Calculated properties

crystal; symmetry; case; method; remark; result; experimental value
CdZnPb2As4; I-4; -; PET-OMat-S (machine-learned potential); -; "shear modulus (Hill average) 19.90 GPa; Young's modulus (Hill average) 51.92 GPa; elastic constant C11 58.95 GPa; elastic constant C12 35.78 GPa; elastic constant C13 36.30 GPa; elastic constant C33 64.12 GPa"; -
WZrS2Se2; P3m1; -; mBEEF; doubtful: it includes the strain energy of another functional's geometry; formation energy -0.89 eV/atom; -
wurtzite GaP; P63mc; -1.5% biaxial strain parallel to (11-20); B3LYP; -; calculated band gap 2.42 eV; GaP (P63mc): band gap = 2.19 eV (nanostructure, film, 10 K, photoluminescence excitation)
HfZrIn; P4/nmm; -2.4% biaxial strain in the (110) plane; DFT-r2SCAN; -; "lattice constant a 4.193 Å; lattice constant c 7.639 Å; density 9.517 g/cm³; mean distance to the nearest neighbour 2.918 Å; shortest distance from Hf to its first shell of neighbours 2.906 Å; longest distance from Hf to its first shell of neighbours 3.296 Å"; -
HgMg3S4; R3m; -; DFT (LDA); -; hole mass (harmonic mean over directions) 0.418 m_e; -
CdHf3N4; Pm-3m; -; PET-OMAD-S (machine-learned potential); without LO-TO splitting; highest zone-center phonon 558 cm-1; -
Pb2S3Sr; P-3m1; -; PET-OMAD-S (machine-learned potential); -; "elastic constant C44 43.23 GPa; Poisson's ratio (Hill average) 0.277; longitudinal speed of sound in a polycrystal 3.769 km/s; transverse speed of sound in a polycrystal 2.093 km/s; elastic Debye temperature 233.7 K"; -
CdPbSe4Sn2; C2/m; under biaxial strain of +3% in the (010) plane, other dimensions fixed; DFT-HSE06; -; calculated band gap 0.88 eV; -
CsRb2Ir3O6; Cm; -; MACE-MPA-0 (machine-learned potential); -; volume 15.3 Å³/atom; -
Cu3IrMg6Rh2; C2/m; pressure: 12 GPa; r2SCAN+SOC; -; volume 13.5 Å³/atom; -
In; I4/mmm; +1.5% biaxial strain parallel to (100); rev-vdW-DF2; doubtful; energy relative to the unstrained cell 2.574 meV/atom; -
AuCuRhSc; Pmmm; using the ScRhPtAu cell parameters; r2SCAN-L; -; "density of states within about 0.2 eV of the Fermi level 0.203 states/eV per atom; mean Fermi velocity 5.432 10⁵ m/s"; -
chalcopyrite GeP2Zn; I-42d; -1% biaxial strain parallel to (001); SCAN; -; "energy relative to the unstrained cell 2.020 meV/atom; mean in-plane stress, positive in tension -1.590 GPa"; -
MgO4W; Cmcm; -; DFT-r2SCAN; -; "density 5.703 g/cm³; mean distance to the nearest neighbour 1.819 Å; lattice constant a 5.768 Å; lattice constant b 8.629 Å; lattice constant c 6.368 Å; mean distance from the W site to its 4 nearest neighbours 1.780 Å"; MgO4W (P2/c): density = 6841 kg/m³, or 6.841 g/cm³
AlBN2; Cm; -; MN15; -; calculated band gap 5.81 eV; -
ZrZnCu; P-6m2; -; DFT-r2SCAN; doubtful; resistivity from phonons at 300 K (along c) 25.30 μΩ cm; -